{"compound": "monoclinic Na3TaO4", "space_group": "No. 12", "method": "DFT (r2SCAN)", "theoretical direct gap Eg^dir [eV]": 4.52}
{"compound": "cubic BaTe", "space_group": "No. 221", "method": "r2SCAN+rVV10, averaged at 300 K", "mean hole effective mass mh* [m0]": 0.33}
{"compound": "rhombohedral Cs2PbSnF6", "space_group": "No. 146", "method": "r2SCAN+rVV10", "net magnetic moment μ [μB per atom]": 0.00}
{"compound": "tetragonal CsPd4Si4", "space_group": "No. 87", "method": "r2SCAN+rVV10", "theoretical energy gap [eV]": 0.00}
{"compound": "orthorhombic SrLaSi3", "space_group": "No. 63", "method": "DFT (r2SCAN)", "solar absorptance αs (flat surface) [%]": 49, "negative of the ratio of the real to the imaginary part of the permittivity at 300 nm": 0.22, "300 nm reflectivity [%]": 49, "luminous transmittance in daylight (10 nm film) [%]": 44, "difference in %R between polarizations (λ = 300 nm) [points]": 19, "second-largest principal plasma energy ħω_p as a fraction of the largest": 0.51}
{"compound": "tetragonal LiTi2WIn2", "space_group": "No. 123", "method": "DFT (r2SCAN)", "remark": "the magnetic order is undecided", "net magnetic moment μ [μB per atom]": 0.04}
{"compound": "orthorhombic InI", "space_group": "No. 63", "method": "r2SCAN, of the electrons alone, at long wavelengths", "birefringence magnitude": 0.269, "refraction index": 3.017}
{"compound": "monoclinic LiLuHfTe4", "space_group": "No. 10", "method": "DFT (r2SCAN)", "mass density [g/cm³]": 6.90, "energy above the convex hull of competing phases [meV per atom]": 23, "crystal binding energy relative to isolated atoms [eV atom⁻¹]": 4.29}
{"compound": "LuBe2Si2", "space_group": "I4/mmm", "method": "DFT (r2SCAN)", "net magnetic moment μ [μB per atom]": 0.00}
{"compound": "BaSrCu4As4", "space_group": "P4mm", "method": "DFT (r2SCAN)", "formation energy from the elements [eV atom⁻¹]": -0.60}
{"compound": "tetragonal LaOBr", "space_group": "No. 129", "experimental value": "volume = 21.07 Å³/atom (diffraction)", "method": "DFT (r2SCAN)", "average volume per atom [Å3/atom]": 21.8}
{"compound": "hexagonal La5Al", "space_group": "No. 189", "method": "DFT (r2SCAN)", "formation energy from the elements [eV atom⁻¹]": -0.10}
{"compound": "β-Li3TaO4", "space_group": "C2/c", "experimental value": "smallest direct gap = 4.85 eV (diffuse reflectance)", "method": "hybrid DFT (HSE06)", "theoretical direct gap Eg^dir [eV]": 6.30}
{"compound": "Lu3CuC4", "space_group": "Immm", "method": "r2SCAN, for the best-conducting or the mean polarisation", "lowest plasmon energy (best-conducting or mean polarization) [eV]": 17.63}
{"compound": "spinel CdAl2Se4", "method": "an optimally tuned hybrid (PBE-based)", "optimally tuned short-range exact-exchange fraction [%]": 33.5, "mean-square spread of the Wannier orbital chosen for optimal tuning [Å²]": 2.49}
{"compound": "tetragonal Cs2PbHgI6", "space_group": "No. 87", "method": "r2SCAN+rVV10", "remark": "without LO-TO splitting", "ω_max(Γ) [1/cm]": 122}